r²SCAN shifted to the HSE06 gap gives monoclinic TaCuO3 in C2/m a zero-frequency electronic refractive index of 2.16, a high-frequency dielectric constant of 4.66, a 589 nm refractive index of 2.26, an optical birefringence (λ → ∞) of 0.140, a birefringence at 589 nm of 0.159 and a V-number of 12. r²SCAN shifted to the HSE06 gap predicts that monoclinic PuUK2N4 in P2/m has a zero-frequency electronic refractive index of 2.62, a high-frequency dielectric constant of 6.87, a 589 nm refractive index of 3.28, an optical birefringence (λ → ∞) of 0.676, a birefringence at 589 nm of 1.513 and a direct-transition absorption onset at α = 1 × 10⁴ cm⁻¹ of 1.96 eV. r²SCAN+U shifted to the HSE06 gap predicts that triclinic Sn2CeCsBr8 in P-1 has a zero-frequency electronic refractive index of 1.83, a high-frequency dielectric constant of 3.33, a 589 nm refractive index of 1.87, an optical birefringence (λ → ∞) of 0.084, a birefringence at 589 nm of 0.097 and a V-number of 26. r²SCAN shifted to the HSE06 gap predicts that BiPdTeO6 in P-31c has a zero-frequency electronic refractive index of 2.48, a high-frequency dielectric constant of 6.14, a 589 nm refractive index of 2.35, an optical birefringence (λ → ∞) of 0.228, a birefringence at 589 nm of 0.101 and a direct-transition absorption onset at α = 1 × 10⁴ cm⁻¹ of 1.92 eV. r²SCAN+rVV10 shifted to the HSE06 gap gives monoclinic Rb6Cl5F in C2/m a zero-frequency electronic refractive index of 1.54, a high-frequency dielectric constant of 2.36, a 589 nm refractive index of 1.55, an optical birefringence (λ → ∞) of 0.001, a birefringence at 589 nm of 0.001 and a V-number of 53. r²SCAN+U shifted to the HSE06 gap gives marokite (Mn2CaO4) a zero-frequency electronic refractive index of 2.17, a high-frequency dielectric constant of 4.69, a 589 nm refractive index of 2.25, an optical birefringence (λ → ∞) of 0.095, a birefringence at 589 nm of 0.093 and a V-number of 17. In the lab, it shows a refractive index of 2.42 (marokite, single crystal, at 589 nm, greatest principal value, approximate value). r²SCAN shifted to the HSE06 gap predicts that Ga3AlO6 in P-1 has a zero-frequency electronic refractive index of 1.82, a high-frequency dielectric constant of 3.30, a 589 nm refractive index of 1.84, an optical birefringence (λ → ∞) of 0.018, a birefringence at 589 nm of 0.016 and a V-number of 50. r²SCAN shifted to the HSE06 gap predicts that Cs2AlPu3O12 in R-3m has a zero-frequency electronic refractive index of 2.17, a high-frequency dielectric constant of 4.73, a 589 nm refractive index of 2.35, an optical birefringence (λ → ∞) of 0.161, a birefringence at 589 nm of 0.317 and a direct-transition absorption onset at α = 1 × 10⁴ cm⁻¹ of 2.62 eV. r²SCAN+rVV10 shifted to the HSE06 gap predicts that SrPb4S5 in Immm has a zero-frequency electronic refractive index of 3.25, a high-frequency dielectric constant of 10.6, a 589 nm refractive index of 3.92, an optical birefringence (λ → ∞) of 0.169, a birefringence at 589 nm of 0.330 and a direct-transition absorption onset at α = 1 × 10⁴ cm⁻¹ of 1.61 eV. r²SCAN+U shifted to the HSE06 gap predicts that Bi2NiTiO6 in R3 has a zero-frequency electronic refractive index of 2.44, a high-frequency dielectric constant of 5.95, a 589 nm refractive index of 2.55, an optical birefringence (λ → ∞) of 0.090, a birefringence at 589 nm of 0.113 and a V-number of 17. r²SCAN shifted to the HSE06 gap + SOC predicts that trigonal PbRbSbBr6 in P312 has a zero-frequency electronic refractive index of 2.08, a high-frequency dielectric constant of 4.32, a 589 nm refractive index of 2.21, an optical birefringence (λ → ∞) of 0.027, a birefringence at 589 nm of 0.041 and a V-number of 9.7. r²SCAN shifted to the HSE06 gap gives monoclinic PdAg2BaF6 in C2/m a zero-frequency electronic refractive index of 1.68, a high-frequency dielectric constant of 2.83, a 589 nm refractive index of 1.70, an optical birefringence (λ → ∞) of 0.083, a birefringence at 589 nm of 0.090 and a V-number of 40. r²SCAN shifted to the HSE06 gap gives orthorhombic K2C2O4 (dipotassium oxalate) in Pbam a zero-frequency electronic refractive index of 1.57, a high-frequency dielectric constant of 2.45, a 589 nm refractive index of 1.58, an optical birefringence (λ → ∞) of 0.208, a birefringence at 589 nm of 0.223 and a V-number of 56. r²SCAN+rVV10 shifted to the HSE06 gap gives monoclinic NbOICl2 in C2 a zero-frequency electronic refractive index of 2.35, a high-frequency dielectric constant of 5.53, a 589 nm refractive index of 2.74, an optical birefringence (λ → ∞) of 0.414, a birefringence at 589 nm of 0.845 and a direct-transition absorption onset at α = 1 × 10⁴ cm⁻¹ of 2.23 eV. r²SCAN shifted to the HSE06 gap gives tetragonal AgHoS2 in P43212 a zero-frequency electronic refractive index of 2.52, a high-frequency dielectric constant of 6.33, a 589 nm refractive index of 2.68, an optical birefringence (λ → ∞) of 0.053, a birefringence at 589 nm of 0.067 and a direct-transition absorption onset at α = 1 × 10⁴ cm⁻¹ of 2.93 eV. r²SCAN shifted to the HSE06 gap predicts that cubic BiYbRa2O6 in Fm-3m has a zero-frequency electronic refractive index of 2.02, a high-frequency dielectric constant of 4.06, a 589 nm refractive index of 2.07, a V-number of 25, a direct-transition absorption onset at α = 1 × 10⁴ cm⁻¹ of 3.16 eV and a calculated energy difference ΔE (absorption onset minus band gap) of 0.01 eV. r²SCAN shifted to the HSE06 gap predicts that cubic MnK2RbH6 in Fm-3m has a zero-frequency electronic refractive index of 1.70, a high-frequency dielectric constant of 2.90, a 589 nm refractive index of 1.74, a direct-transition absorption onset at α = 1 × 10⁴ cm⁻¹ of 4.25 eV, a calculated energy difference ΔE (absorption onset minus band gap) of 1.88 eV and a direct-transition absorption onset at α = 10 × 10⁴ cm⁻¹ of 5.29 eV. r²SCAN shifted to the HSE06 gap gives CuWO4 in P-1 a zero-frequency electronic refractive index of 2.14, a high-frequency dielectric constant of 4.59, a 589 nm refractive index of 2.21, an optical birefringence (λ → ∞) of 0.303, a birefringence at 589 nm of 0.363 and a V-number of 22. Experiment gives it an electronic permittivity of 4.5 (along c, fit to index dispersion from interference fringes). r²SCAN+rVV10 shifted to the HSE06 gap gives monoclinic C6H6Li2O6 in C2/m a zero-frequency electronic refractive index of 1.91, a high-frequency dielectric constant of 3.66, a 589 nm refractive index of 2.14, an optical birefringence (λ → ∞) of 0.355, a birefringence at 589 nm of 0.213 and a direct-transition absorption onset at α = 1 × 10⁴ cm⁻¹ of 2.43 eV. r²SCAN+rVV10 shifted to the HSE06 gap gives Cs2PbUS4 in P2/m a zero-frequency electronic refractive index of 2.25, a high-frequency dielectric constant of 5.07, a 589 nm refractive index of 2.37, an optical birefringence (λ → ∞) of 0.156, a birefringence at 589 nm of 0.227 and a direct-transition absorption onset at α = 1 × 10⁴ cm⁻¹ of 2.76 eV. r²SCAN+rVV10 shifted to the HSE06 gap predicts that orthorhombic Ga2MgLiBr5 in Cmc21 has a zero-frequency electronic refractive index of 2.11, a high-frequency dielectric constant of 4.44, a 589 nm refractive index of 2.21, an optical birefringence (λ → ∞) of 0.048, a birefringence at 589 nm of 0.061 and a V-number of 14. r²SCAN shifted to the HSE06 gap gives Sc2Cr4Ga3N3 in C2/c a zero-frequency electronic refractive index of 5.03, a high-frequency dielectric constant of 25.3, a 589 nm refractive index of 3.69, an optical birefringence (λ → ∞) of 0.255, a birefringence at 589 nm of 1.061 and a direct-transition absorption onset at α = 1 × 10⁴ cm⁻¹ of 1.09 eV. r²SCAN shifted to the HSE06 gap predicts that monoclinic HgS2O7 in P21/c has a zero-frequency electronic refractive index of 1.68, a high-frequency dielectric constant of 2.83, a 589 nm refractive index of 1.70, an optical birefringence (λ → ∞) of 0.017, a birefringence at 589 nm of 0.018 and a V-number of 47. r²SCAN shifted to the HSE06 gap + SOC gives TlLu(CO3)2 in C2/c a zero-frequency electronic refractive index of 1.79, a high-frequency dielectric constant of 3.21, a 589 nm refractive index of 1.82, an optical birefringence (λ → ∞) of 0.142, a birefringence at 589 nm of 0.150 and a V-number of 39.